{"formula": "AgTe2Se", "sg": "I4/mmm, No. 139", "case": "-3% uniaxial strain along [001]", "xc": "WC", "remark": "doubtful", "strain energy E_s [meV per atom]": 6.586}
{"formula": "Sc2Se2Te", "case": "sheet, +1.5% biaxial strain in its plane", "xc": "PET-MAD-S 1.6 (machine-learned potential)", "strain energy E_s [meV per atom]": 4.063, "mean normal membrane stress (tension positive) [N/m]": 1.532}
{"formula": "B8 ferrous oxide", "xc": "PET-OMat-S (machine-learned potential)", "remark": "doubtful: it relaxed to a cell whose proportions differ from the given one's by over 8%", "cell volume per atom [Å³/atom]": 10.6, "expt.": "FeO (R-3m): volume = 10.07 Å³/atom (8 K, diffraction)"}
{"formula": "HfSnS4", "case": "nanosheet", "xc": "optB88-vdW", "remark": "doubtful: the gap is so narrow that the bands may be inverted", "conduction-band effective mass [m0]": 0.33}
{"formula": "Cu2PdAuCe4", "sg": "Pmmm, No. 47", "case": "at 4 GPa", "xc": "DFT (PBE)", "cell length a [Å]": 4.161, "lattice parameter b [Å]": 6.277, "c [Å]": 6.244, "D_calc [g/cm3]": 10.09, "average nearest-neighbor distance ⟨d_NN⟩ [Å]": 2.922, "shortest Pd nearest-neighbour distance [Å]": 3.075}
{"formula": "ZnSnCd2O4", "sg": "Amm2, No. 38", "xc": "PBE+D3(BJ)", "G_H [GPa]": 22.34, "isotropic Young's modulus in the Voigt–Reuss–Hill (VRH) scheme [GPa]": 61.88, "ν_VRH": 0.385, "longitudinal sound velocity v_l (polycrystalline) [km/s]": 4.106, "transverse sound velocity v_t of the polycrystalline aggregate [km/s]": 1.777}
{"formula": "YSbTe4", "sg": "P-6m2", "case": "on the lattice of BiSbTe4", "xc": "PBE+D3(BJ)", "average nearest-neighbor distance ⟨d_NN⟩ [Å]": 3.041, "mean bond length between the Y site and its 6 nearest neighbours [Å]": 3.009}
{"formula": "Cu3LaBa2O6", "sg": "P4/mmm, No. 123", "case": "on the lattice of Ba2LaAg3O6", "xc": "DFT (PBE)", "net magnetic moment μ [μ_B/atom]": 0.00}
{"formula": "La2AuGe3Si3", "sg": "Amm2", "case": "at 4 GPa", "xc": "DFT (PBEsol)", "cell volume per atom [Å³/atom]": 20.1}
{"formula": "NiRuFe2", "sg": "P2/m, No. 10", "case": "on the lattice of Fe2CoNi", "xc": "SCAN", "computed band-gap energy [eV]": 0.00}
{"formula": "Cs2GeCl3I3", "sg": "R3m", "case": "+1.5% uniaxial strain along [0001], other dimensions held", "xc": "DFT (PBEsol)", "average nearest-neighbor distance ⟨d_NN⟩ [Å]": 2.787, "shortest Ge nearest-neighbour distance [Å]": 2.312, "longest Ge bond length in the first coordination shell [Å]": 2.312}
{"formula": "beryllium selenide", "sg": "P63/mmc, No. 194", "xc": "MACE-MPA-0 (machine-learned potential)", "cell volume per atom [Å³/atom]": 14.7}
{"formula": "CaF2-type cobalt disilicide", "xc": "rev-vdW-DF2", "cell volume per atom [Å³/atom]": 12.8, "expt.": "volume = 12.87 Å³/atom (diffraction)"}
{"formula": "ScInGa2O6", "sg": "P-3m1", "xc": "revTPSS", "reciprocal of the direction-averaged inverse hole effective mass [m0]": 2.288}
{"formula": "Y2CH2", "sg": "I-4m2, No. 119", "xc": "r2SCAN meta-GGA", "conduction-band effective mass [m0]": 1.50}
{"formula": "Mg4S2TeSe", "sg": "P-4m2, No. 115", "xc": "PET-OMat-S (machine-learned potential)", "remark": "without LO-TO splitting", "highest-frequency Γ mode without LO–TO splitting [cm⁻¹]": 355}
{"formula": "AlIr2Ti", "sg": "P4/mmm, No. 123", "case": "on the lattice of TiCo2Al", "xc": "MACE-MPA-0 (machine-learned potential)", "compression modulus [GPa]": 418}
{"formula": "Zn2SrGe2", "sg": "I4/mmm, No. 139", "xc": "r2SCAN meta-GGA", "cell length a [Å]": 4.386, "c [Å]": 10.54, "D_calc [g/cm3]": 5.960, "average nearest-neighbor distance ⟨d_NN⟩ [Å]": 2.719, "shortest Zn nearest-neighbour distance [Å]": 2.583, "longest Zn bond length in the first coordination shell [Å]": 2.583, "expt.": "a = 4.391, c = 10.632 Å (powder XRD)"}
{"formula": "VCoMg2O6", "sg": "P21/m, No. 11", "xc": "PBE+U", "formation energy from the elements [eV/atom]": -2.31}
{"formula": "NiCoMn", "sg": "P3m1, No. 156", "case": "-3% biaxial strain in the (0001) plane", "xc": "r2SCAN meta-GGA", "remark": "doubtful", "net magnetic moment μ [μ_B/atom]": 1.48}
{"formula": "Ge3As4", "sg": "I-43d", "case": "+1.6% biaxial strain in the (001) plane, other dimensions held", "xc": "SevenNet-l3i5+D3(BJ) (machine-learned potential)", "lowest optical phonon frequency at Γ (imaginary shown as negative) [cm⁻¹]": 32.16}
{"formula": "half-Heusler yttrium platinum bismuth", "xc": "DFT-LDA", "longitudinal sound velocity v_l (polycrystalline) [km/s]": 3.883, "transverse sound velocity v_t of the polycrystalline aggregate [km/s]": 2.059, "θ_D from the mean sound velocity [K]": 237.2, "expt.": "Debye temperature = 222 K (single crystal, calorimetric, relaxation calorimetry)"}
{"formula": "IrTiGe2", "sg": "Pmn21, No. 31", "xc": "DFT (PBEsol)", "computed band-gap energy [eV]": 0.00}
{"formula": "Mo3WO12", "sg": "Pm, No. 6", "xc": "HSE06@PBE", "computed minimum direct band gap [eV]": 3.861}
{"formula": "Pb3CdTe4", "sg": "Pm-3m, No. 221", "case": "+2.4% biaxial strain in the (001) plane", "xc": "DFT (PBE)", "computed band-gap energy [eV]": 0.00}
{"formula": "Zn4CdS4Te", "sg": "R3m, No. 160", "case": "+2% biaxial strain in the (0001) plane, other dimensions held", "xc": "PET-OMAD-S (machine-learned potential)", "strain energy E_s [meV per atom]": 7.759, "average in-plane stress (σ_xx + σ_yy)/2 (tensile > 0) [GPa]": 2.716}
{"formula": "caesium germanium iodide", "sg": "P4/mbm, No. 127", "xc": "r2SCAN meta-GGA", "reciprocal of the direction-averaged inverse hole effective mass [m0]": 0.057}
{"formula": "V2Ti", "sg": "Fd-3m, No. 227", "case": "+0.75% uniaxial strain along [111]", "xc": "MEAM (force field)", "cell volume per atom [Å³/atom]": 15.0}
{"formula": "In2O3", "sg": "R-3", "case": "+3.6% shear strain between [0001] and [11-20]", "xc": "DFT (PBEsol)", "conduction-band effective mass [m0]": 0.18, "expt.": "unstrained In2O3 (Ia-3): electron mass = 0.3 m_e (density-of-states)"}
{"formula": "Cu3AgO8", "sg": "Amm2, No. 38", "xc": "DFT (PBE)", "cell volume per atom [Å³/atom]": 11.8}
{"formula": "smithsonite (ZnCO3)", "sg": "R-3c", "case": "at 5 GPa", "xc": "PBE0@PBE", "computed minimum direct band gap [eV]": 7.794}
{"formula": "1T-hafnium disulphide", "sg": "P-3m1, No. 164", "case": "-1.5% biaxial strain in the (0001) plane", "xc": "HSE06@PBE", "computed minimum direct band gap [eV]": 2.688}